DFT results

cubic SrHfO3 by GGA-PBE -> average volume per atom 14.4 A^3/atom
2H-MoTe2 (space group P63/mmc), sheet, 3 layers by vdW-DF-cx -> IP 4.92 eV [observed: MoTe2 (P63/mmc): ionisation energy = 4.9 eV ((0001) face, photoemission)]
CoNiCuAl3 (space group Amm2, orthorhombic), (010) slab, 4.1 Å film by GGA-PBEsol -> WF 4.79 eV
HfZr3Ti2N6 (space group P-3m1, trigonal) by GGA-PBEsol -> near-Fermi-level density of states (DOS, window half-width ≈ 0.4 eV) 0.344 states/eV per atom
MoSeTe (space group P-3m1, trigonal), free-standing 2D crystal, 1 layer by rev-vdW-DF2 (remark: doubtful) -> EA 3.66 eV
InGa2PAs2 (space group P3m1, trigonal), (11-20) slab, 6.2 Å film by GGA-PBE -> average distance from each atom to its closest neighbor 2.465 angstrom, slab thickness d between the centres of the outermost atoms 4.927 angstrom, closest atom–atom distance 2.368 angstrom
ordered Hf0.75Zr0.25O2 (space group Pmm2, orthorhombic), neutral Zr on the Hf site (Zr(Hf)) (site 1 of 2), 48-atom cell by HSE -> calculated largest spacing between adjacent energy levels near the Fermi level 6.085 eV, calculated ε(lowest unoccupied) − ε(highest occupied) 6.085 eV
Al6SbAs5 (space group P31m), (10-10) surface, 6.1 Å film by SCAN -> calculated lowest direct band-gap energy E_dir 1.257 eV
Li9Si4 (space group P63/mmc) by PET-OMat-S (machine-learned potential) -> K_0 39 GPa
hcp Al, (10-10) slab, 4.9 Å film by GGA-PBEsol -> near-Fermi-level density of states (DOS, window half-width ≈ 0.4 eV) 0.486 states/eV per atom
ordered Zr0.5Ti0.5N (space group Pmmn, orthorhombic), (001) slab, 12.4 Å film by GGA-PBE -> near-Fermi-level density of states (DOS, window half-width ≈ 0.2 eV) 0.474 states/eV per atom
corundum-type In2S3, (0001) slab, 8.7 Å film by LDA -> IP 6.97 eV
beta-Ge3N4 (space group P6_3/m, hexagonal), (0001) slab, 7.7 Å film by RPBE+D3 -> IP 5.80 eV
δ′-Ti2N, (110) slab, 4.4 Å film by GGA-PBE -> WF 3.14 eV
ordered Mo0.5W0.5Se2 (space group P-6m2, hexagonal), S dopant on a Se site (S(Se)) (next to 3 W), 1 in 16 by HSE06@PBE -> calculated largest spacing between adjacent energy levels near the Fermi level 1.248 eV, calculated ε(lowest unoccupied) − ε(highest occupied) 1.248 eV [observed: Mo0.5W0.5Se2 (monolayer, P63/mmc): optical gap = 1.65 eV (monolayer, 12 K, photoluminescence)]
WC-type TaN, neutral N self-interstitial (N(i)), 36-atom cell, N-rich by GGA-PBEsol -> energy of formation 4.40 eV
Si2GeO6 (space group C2, monoclinic) by SevenNet-0 (machine-learned potential) -> average volume per atom 13.7 A^3/atom
L11 CoPt by SevenNet-0 (machine-learned potential) -> average volume per atom 13.7 A^3/atom [observed: CoPt (P4/mmm): volume = 13.34 Å³/atom (diffraction)]
ilmenite-type LiNbO3 (space group R-3, rhombohedral), (10-11) slab, 8.7 Å film by GGA-PBE -> average distance from each atom to its closest neighbor 1.890 angstrom, slab thickness d between the centres of the outermost atoms 8.041 angstrom, closest atom–atom distance 1.769 angstrom
Cs6CuAgO2 (space group P-6m2, hexagonal) by GGA-PBEsol -> E_mix (ref. Cs3AgO and Cs3CuO, both P63/mmc) 0.271 meV/atom
ZrMoS4 (space group Cm, monoclinic), free-standing 2D crystal, 1 layer by PBE+D3(BJ) -> formation energy per atom -1.03 eV per atom
GeSi3 (space group R3), neutral Si vacancy (site 3 of 5), 24-atom cell, Si-rich by SevenNet-0 (machine-learned potential) -> energy of formation 2.37 eV
BiSbSe3, P dopant on a Se site (P(Se)) (next to 3 Sb) in a sheet, 1 in 21 by HSEsol -> calculated largest spacing between adjacent energy levels near the Fermi level 0.764 eV, calculated ε(lowest unoccupied) − ε(highest occupied) 0.108 eV, net spin magnetisation per cell 1 Bohr magnetons, largest local magnetic moment (spin contribution) 0.095 Bohr magnetons
B1 KF, (001) slab, 10.8 Å film by PBE+D3(BJ) (remark: doubtful: it includes the strain energy of another functional's geometry) -> surface energy per unit area 0.32 J m⁻²